VTaO5 (space group P2/m, #10) by DFT-PBEsol → average volume per atom 11.1 A^3/atom [experimental value: VTaO5 (Pnma): volume 16.19 Å³/atom (diffraction)]
SiO2 (space group P6322, #182), biaxial ε∥ = -0.75%, (11-20) plane by DFT-PBE → unit cell dimension a 5.074 Å, unit-cell parameter c 8.564 Å, mass density 2.080 g/cm³, ⟨dNN⟩ 1.616 Å, shortest center-to-vertex distance in the Si coordination polyhedron 1.609 Å, longest Si bond length in the first coordination shell 1.624 Å [experimental value: unstrained SiO2 (hexagonal): density 2650 kg/m³ (298 K); unstrained SiO2 (tridymite, hexagonal P6322): a = 5.05, c = 8.25 Å (high-temperature form, exists 350-465 C)]
CdFeCo2 (space group Fm-3m, #225), keeping the Co2FeAl lattice by DFT-PBE → elastic stiffness constant C12 267.6 GPa, elastic stiffness constant C44 141.7 GPa, maximum local spin moment 2.601 μ_B, Poisson's ratio from the Hill-averaged bulk and shear moduli 0.386
VSe2, freestanding sheet, biaxially strained in plane by -1% by SevenNet-0 (machine-learned potential) → E_strained − E_unstrained 1.245 meV per atom, mean in-plane 2D stress (positive = tensile) -0.665 N/m
Nb3HfC2N2 (space group P-6m2, #187) by MACE-MPA-0 (machine-learned potential) → elastic stiffness constant C44 129.4 GPa
Zn4MnS5 (space group P3m1, #156) by SevenNet-l3i5 (machine-learned potential) → formation energy from the elements -0.76 eV atom⁻¹
PbGeC2 (space group P-4m2, #115), -1% uniaxial deformation along [110] by DFT-PBEsol → E_strained − E_unstrained 0.778 meV per atom, applied uniaxial stress (σ > 0 for tension) -1.609 GPa
NbSi (space group Cmmm) by DFT-PBE (remark: without LO-TO splitting) → maximum zone-center phonon frequency (no LO-TO splitting) 394 cm^-1
PbAlAg6 (space group Pmm2, #25) by DFT-PBE → DOS within ~0.2 eV of EF 0.275 states/eV per atom
BiPd2As (space group P-6m2, #187) by PET-OMAD-S (machine-learned potential) → bulk elastic modulus 117 GPa
Mo2W2S7Se, freestanding sheet, biaxially strained in plane by +1% by DFT-PBEsol (remark: doubtful) → ionization energy 5.63 eV
In2ZnTe4 (space group I-4, #82), under 3 GPa by DFT-r2SCAN → average volume per atom 31.5 A^3/atom
B2 MgAu (space group Pm-3m), +3% biaxial strain in the (111) plane by EAM (force field) → frequency of the lowest Γ-point optical mode (negative values denote imaginary frequencies) 215.7 cm^-1
SrIn2As2 (space group P63/mmc), -2.4% uniaxial strain along [11-20] by DFT-r2SCAN → average volume per atom 28.2 A^3/atom
HfLi8O6 (space group R-3, #148), ε_biax = +3.6% in the (0001) plane, all other strains zero by PET-OMAD-S (machine-learned potential) → E_strained − E_unstrained 15.29 meV per atom, mean biaxial stress (tension positive) 7.164 GPa
aktashite (Hg3Cu6As4S12) by DFT (LDA) → computed bandgap energy 0.32 eV
CoIrSi4 (space group R-3m, #166) by LAK → DOS within ~0.2 eV of EF 0.290 states/eV per atom
SnGe4S5 (space group Cm, #8) by DFT-PBEsol → mass density 4.663 g/cm³, ⟨dNN⟩ 2.563 Å, unit cell dimension a 6.624 Å, b 19.15 Å, unit-cell parameter c 3.873 Å, β (conventional cell) 124.3 °
HgCdSeTe (space group P3m1, #156) by DFT-PBE (remark: without LO-TO splitting) → maximum zone-center phonon frequency (no LO-TO splitting) 162 cm^-1
hcp Ag (space group P63/mmc) by PBE+rVV10L (remark: without LO-TO splitting) → maximum zone-center phonon frequency (no LO-TO splitting) 167 cm^-1
Cd2SeTe (space group R-3m, #166) by DFT-PBE → average volume per atom 26.2 A^3/atom
AlInPAs (space group R3m, #160) by AM05 (remark: doubtful: it includes the strain energy of another functional's geometry) → formation energy from the elements -0.31 eV atom⁻¹
WSSe (space group P-6m2) by GFN1-xTB (tight binding) → average electron effective mass 0.58 m0
Sr2BaGe3O9 (space group P4/mmm, #123) by DFT (LDA) → DOS within ~0.4 eV of EF 0.176 states/eV per atom
IrCoNiSi6 (space group I4mm), +3% biaxial strain in the (001) plane by DFT-PBE → strain perpendicular to the (001) plane -3.845 %
In4AlP3Sb2 (space group R3m) by DFT-PBEsol → mass density 4.916 g/cm³, ⟨dNN⟩ 2.577 Å, unit cell dimension a 4.267 Å, unit-cell parameter c 52.86 Å, Al-site bond length averaged over the 4 nearest neighbours 2.565 Å
NbTaCN (space group Pmm2, #25), -1% uniaxial deformation along [010] by DFT-PBE → average volume per atom 11.2 A^3/atom
In9Ni4La11 (space group Cmmm, #65), applied [001]–[010] shear of +2.25% by DFT-PBEsol → computed bandgap energy 0.00 eV
Co2Ni2Cu (space group R-3m), -3% biaxial strain in the (0001) plane by DFT-PBEsol → average volume per atom 10.1 A^3/atom
Ta2Te3S, freestanding sheet by DFT-PBEsol (remark: doubtful) → work function Φ 5.06 eV
NiAsSe (space group Immm, #71) by LAK → DOS within ~0.2 eV of EF 0.345 states/eV per atom
wurtzite AlSb (space group P63mc, #186), biaxial ε∥ = +1.5%, (0001) plane by CHGNet 0.3.0+D3(BJ) (machine-learned potential) → average volume per atom 29.0 A^3/atom [experimental value: unstrained AlSb (F-43m): volume 28.86 Å³/atom (diffraction)]